MgTaOs2C4 in P4mm, tetragonal by PET-OMAD-S (machine-learned potential) → E_form 0.6 eV atom⁻¹
Ti8CN3 in C222, orthorhombic, +1.2% isotropic strain within the (001) plane by PET-MAD-S 1.6 (machine-learned potential) → cell volume per atom 13 Å³ per atom
ordered Ga0.75Al0.125In0.125P in Pm, monoclinic, -0.8% uniaxial strain parallel to [010] by HSE06@PBE → theoretical VBM–CBM gap 2.1 eV
zinc-blende CdSe in F-43m by revPBE+D3(BJ) → cell volume per atom 28 Å³ per atom; vs experiment: CdSe (P63mc): volume 28.05 Å³/atom (diffraction)